Simulation summary

| compound | symmetry | case | theory | remark | result | observed |
|---|---|---|---|---|---|---|
| In3AlGa2Se6 | - | 2D form | PBE | doubtful: the cell and its end members may not have kept one structure | mixing energy relative to isostructural InGaSe2 and InAlSe2 sheets -2.936 meV per atom | - |
| Mn3Pd2Au(010) surface | Cmmm | thickness t = 18.1 Å | PBE | - | magnetic moment per atom 2.16 Bohr magnetons per atom | - |
| InAlO3(11-20) surface | R3c | thickness t = 7.7 Å | PBEsol | - | average nearest-neighbor distance ⟨d_NN⟩ 1.910 Å; separation of the film's two opposite outermost atomic planes 6.994 Å; minimum distance between any two atoms 1.807 Å | - |
| scheelite-type NaO4I | I41/a | - | SCAN | - | calculated smallest direct gap 2.479 eV | - |
| LiFeSSe | P3m1 | - | r²SCAN | - | atomic volume 18.2 Å^3/atom | - |
| Ga3AlS6 | R3 | - | PBE | - | calculated widest band gap in the vicinity of the Fermi level 1.090 eV; calculated energy gap between occupied and unoccupied states 1.090 eV | - |
| Co2Ag | P-3m1 | gold substitutional on cobalt (Au_Co), 12.5% Au doping | PBE | - | cell parameter a 2.700 Å; unit-cell parameter c 6.631 Å; doped-site bond distance d_avg, averaged over the 12 nearest neighbours 2.723 Å; lattice volume change on a per-atom basis 4.639 % | - |
| RhCo | P-6m2 | palladium substitutional on cobalt (Pd_Co), 12.5% Pd doping | PBE | - | electronic density of states near the Fermi level (within about 0.4 eV) 1.183 states/eV per atom; spin polarisation of the electronic states near the Fermi level -21.64 %; total magnetic moment per cell 19.15 μ_B; maximum local spin moment 2.020 μ_B | - |
| SnGeSi | P3m1 | gallium substitutional on tin (Ga_Sn) (next to 3 Ge and 1 Si), 12.5% Ga doping | PBE | - | electronic density of states near the Fermi level (within about 0.4 eV) 0.124 states/eV per atom | - |
| theta-aluminium oxide(100) surface | C2/m | thickness t = 11.6 Å | r²SCAN | doubtful: it includes the strain energy of another functional's geometry | surface formation energy 0.86 J m-2 | Al2O3 (phase not stated): mean surface energy 0.905 J/m² (polycrystal) |
| FeRu3 | - | (0001)-oriented slab, ca. 8 Å thick | PBEsol | doubtful | work function Φ 5.17 eV | - |
| MgLaAuAl | F-43m | (110) surface, 7.6 Å film | PBE | - | electronic density of states near the Fermi level (within about 0.2 eV) 0.758 states/eV per atom | - |
| Pb3S2Se | P-3m1 | - | PBEsol | doubtful: the gap is so narrow that the bands may be inverted | m_e* 0.10 mₑ | - |
| Al3GaN4 | Pm | - | r²SCAN | - | calculated energy gap 3.95 eV | Al0.75Ga0.25N (alloy, wurtzite, P63mc): band gap 5.25 eV (film, 300 K, deep-UV photoluminescence) |
| sodium thiophosphate (Na3PS4) | - | (001)-oriented slab, approximately 14 Å thick, indexed in the ordered unit cell, with Te on the outermost S sites | WC | - | valence band maximum below the vacuum level 5.62 eV | - |
| Mo2SSe2Te | P3m1 | neutral molybdenum-on-selenium antisite defect (Mo_Se) (site 2 of 2), simulation box of 24 atoms | rev-vdW-DF2 | - | average outward displacement of the defect's nearest neighbors -0.086 Å; max. displacement of host atoms 0.087 Å | - |
| WMoIrCoCu4 | Amm2 | - | PBEsol | - | heat of formation 0.20 eV atom⁻¹ | - |
| AlBN2 | - | (11-20)-oriented slab, approximately 7 Å thick, with Sb on the outermost N sites | HSE06@PBE | - | conduction band minimum below the vacuum level 3.59 eV | - |
| CuAl6(100) surface | C2/m | thickness t = 11.2 Å | PBE | doubtful: it includes the strain energy of another functional's geometry | surface formation energy 0.95 J m-2 | - |
| SrCu2Sb2(100) surface | P4/nmm | thickness t = 4.5 Å | r²SCAN | - | work function Φ 3.92 eV | - |
| Ni2MnGa | - | (100)-oriented slab, approximately 8 Å in thickness, {110}-oriented in the parent tetragonal frame, tungsten in place of the outermost manganese | r²SCAN | - | work function Φ 4.78 eV | - |
| Mg3SiO5 | P4/nmm | - | SevenNet-l3i5 (machine-learned potential) | - | bulk modulus K 136 GPa | - |
| β-hafnium nitride iodide | - | 2D form, 3L | PBE+D3(BJ) | - | cleavage energy E_cl 0.37 J m-2 | - |
| L21 Ru2FeSn(110) surface | - | thickness t = 4.3 Å | MACE-MPA-0 (machine-learned potential) | - | surface formation energy 1.52 J m-2 | - |
| AgPdAl2 | Fm-3m | neutral Ag vacancy, 32-atom cell | r²SCAN | - | average outward displacement of the defect's nearest neighbors -0.144 Å; max. displacement of host atoms 0.144 Å | - |
| MnFe2Co3P3 | Amm2 | - | PBEsol | - | maximum local spin moment 2.703 μ_B; alloy formation enthalpy from the P-62m parent compounds MnCoP and FeCoP -6.495 meV per atom | - |
| Ti3TaAl8 | Cm | - | PBEsol | - | electronic density of states near the Fermi level (within about 0.4 eV) 0.440 states/eV per atom | - |
| SnSi5C6 | P3m1 | neutral carbon-on-silicon antisite defect (C_Si) (site 4 of 5), 48-atom supercell, referenced to the pure elements | PBEsol | - | E_f 4.26 eV | - |
| TiVO4 | I-4m2 | - | MACE-MPA-0 (machine-learned potential) | - | lowest Γ-point phonon frequency excluding acoustic modes (imaginary reported as negative) 26.38 cm⁻¹ | - |
| 1T-hafnium diselenide | P-3m1 | 2D form, 3L | PBE | - | calculated energy gap 0.50 eV | bulk HfSe2 (1T octahedral layered, P-3m1): band gap 1.13 eV |
| Nb4AlC3 | P6_3/mmc | - | PBE | - | cell parameter a 3.146 Å; unit-cell parameter c 24.29 Å | a = 3.12, c = 24.12 Å (MAX phase) |
| Nb2BP(11-20) surface | P6_3/mmc | thickness t = 8.4 Å | PBEsol | doubtful: it includes the strain energy of another functional's geometry | surface formation energy 3.09 J m-2 | - |